{"formula": "Sc2Si2O7", "sg": "P21/c", "xc": "r2SCAN", "static dielectric constant": 10}
{"formula": "CuPS3", "sg": "P42/mnm", "xc": "r2SCAN+D4", "static dielectric constant": 9}
{"formula": "RbLiCdO₂", "sg": "C2/m", "case": "+2% biaxial strain in the (001) plane", "xc": "PBEsol", "static dielectric constant": 10}
{"formula": "NiAs-type BaO", "sg": "P63/mmc", "case": "+2.4% uniaxial strain along [1-100], other dimensions held", "xc": "PBEsol", "static dielectric constant": 30, "lab value": "unstrained BaO (Fm-3m): static permittivity 34 (dielectric measurement up to radio frequencies)"}